Simulation summary

Calculations on Cs2 F6 Rb1 Sb1 (I4/m, #87) with hybrid DFT (HSE06) yield a calculated lowest direct bandgap of 5.456 eV.

Measurements on unstrained HfSe2 (1T, P-3m1) find a smallest direct gap of 2.02 eV (reflectivity). With HSE06+D3, we obtain for 1T-HfSe₂ (shear strain of +3.38% between the [112̄0] and [11̄00] directions) a calculated lowest direct bandgap of 1.968 eV, a strain energy of 4.111 meV atom⁻¹ and a shearing stress of 1.658 GPa.

With HSE03, we obtain for Cu1 Ga1 O1 Se1 (P3m1, #156) (at 7.5 GPa) a calculated lowest direct bandgap of 0.705 eV.

With r2SCANh, we obtain for Li5 O5 Sb1 (C2/m, #12) (with the lattice vectors of Li₅BiO₅) a calculated lowest direct bandgap of 4.584 eV.

With DFT (r2SCAN), we obtain for O8 Si3 Te1 (C2, #5) a calculated lowest direct bandgap of 4.629 eV.

Calculations on Ca1 O2 Sr1 (R3̄m, #166) ((0001) in-plane biaxial strain of +1%) with r2SCANh yield a calculated lowest direct bandgap of 4.958 eV.

Calculations on Mg3Cd2HgTe6 (Cm) (+3% uniaxial strain along [100], other dimensions held) with DFT-PBEsol yield a calculated lowest direct bandgap of 0.843 eV.

Calculations on Br5 Cu1 Li4 (R3m, #160) with hybrid DFT (HSE06) yield a calculated lowest direct bandgap of 3.373 eV.

With HSEsol, we obtain for Al4 As3 Sb1 (R3m, #160) (uniaxial [0001] strain of +2%, laterally clamped) a calculated lowest direct bandgap of 1.268 eV and a harmonic average of the effective mass of holes over crystal directions of 0.263 m₀.

Calculations on Ge3 Sn1 Te4 (Pmmm, #47) (at 1 GPa) with B3LYP yield a calculated lowest direct bandgap of 0.513 eV.

With r2SCAN+D3(BJ), we obtain for Ag2 Cl6 Sn1 (R3̄, #148) (-3% (0001) biaxial strain, out-of-plane dimension fixed) a calculated lowest direct bandgap of 2.303 eV.

With r2SCANh, we obtain for Ag2 Al1 Cl6 Na1 (Fm3̄m, #225) a calculated lowest direct bandgap of 2.990 eV.

With r2SCAN+D3(BJ), we obtain for C6F4Br2 (P21/c) (on the lattice of C6F4I2) a calculated lowest direct bandgap of 3.562 eV.

Calculations on Au1 Cs1 (Pm3̄m, #221) (at 8 GPa) with GW (G0W0 from PBE) yield a calculated lowest direct bandgap of 1.086 eV.

With HSE06+D3, we obtain for C₄H₁₀N₄O₂ (P1̄, #2) a calculated lowest direct bandgap of 6.570 eV.

Calculations on Se4 Sr1 (C2/c, #15) with MS-PBEl yield a calculated lowest direct bandgap of 0.813 eV.

When unstrained K1 O3 Ta1 (Pm-3m) is measured, the smallest direct gap is 4.15 eV (295 K, spectroscopic ellipsometry). With hybrid DFT (HSE06), we obtain for K1 O3 Ta1 (Pm3̄m, #221) ((110) in-plane biaxial strain of +2%) a calculated lowest direct bandgap of 3.958 eV, a strain energy of 12.78 meV atom⁻¹ and a ⟨σ∥⟩ (tension positive) of 7.969 GPa.

With PBE0, we obtain for SiF4 (Fdd2) a calculated lowest direct bandgap of 10.89 eV.

With r2SCAN+D3(BJ), we obtain for C₁₃H₁₀N₄O₅ (C2, #5) (at 2 GPa) a calculated lowest direct bandgap of 1.951 eV.

Calculations on Lu1 Nb1 O4 (I4₁/amd, #141) with DFT (r2SCAN) yield a calculated lowest direct bandgap of 4.490 eV.

Calculations on As1 O16 P2 Sb1 Sc4 (Immm, #71) (-1.2% strain applied along the [010] axis) with mBJ yield a calculated lowest direct bandgap of 2.627 eV.

Calculations on Ag2HfSeO6 (Fm-3m) with GW (G0W0 from HSE06) yield a calculated lowest direct bandgap of 3.957 eV.

Calculations on Cd4 S3 Se1 (Pm, #6) (shear strain of +3% between the [100] and [001] directions) with GLLB-SC yield a calculated lowest direct bandgap of 1.986 eV.

With hybrid DFT (HSE06), we obtain for Bi3 S3 Sb1 (P2₁/m, #11) a calculated lowest direct bandgap of 1.079 eV.

Calculations on Bi1 Cu1 Rb5 Sb1 (R3m, #160) with hybrid DFT (HSE06) yield a calculated lowest direct bandgap of 1.106 eV.

Calculations on O6 Se1 Y2 (I4̄2m, #121) (-3% (110) biaxial strain, out-of-plane dimension fixed) with hybrid DFT (HSE06) yield a calculated lowest direct bandgap of 5.786 eV.

Calculations on Hg1 K2 Si1 Te4 (I4̄2m, #121) (+0.75% strain applied along the [001] axis) with mBJ yield a calculated lowest direct bandgap of 1.456 eV.

With hybrid DFT (HSE06), we obtain for As4 Ga3 In5 P4 (Cm, #8) ((010) in-plane biaxial strain of +0.5%) a calculated lowest direct bandgap of 0.968 eV, a strain energy of 0.921 meV atom⁻¹ and a ⟨σ∥⟩ (tension positive) of 0.856 GPa.

With DFT-PBEsol, we obtain for Al3 Au1 O6 (P1̄, #2) (at 2 GPa) a calculated lowest direct bandgap of 1.788 eV.

Calculations on Cu2 Se4 Ti1 Tl2 (C2/m, #12) with hybrid DFT (HSE06) (remark: doubtful) yield a calculated lowest direct bandgap of 0.388 eV.

Calculations on Cu2 Li2 Mo1 O4 (C2/m, #12) with hybrid DFT (HSE06) (remark: doubtful) yield a calculated lowest direct bandgap of 0.439 eV.

With DFT (r2SCAN), we obtain for Ge1 S2 (I4̄2d, #122) (+1.5% strain applied along the [001] axis) a calculated lowest direct bandgap of 3.121 eV.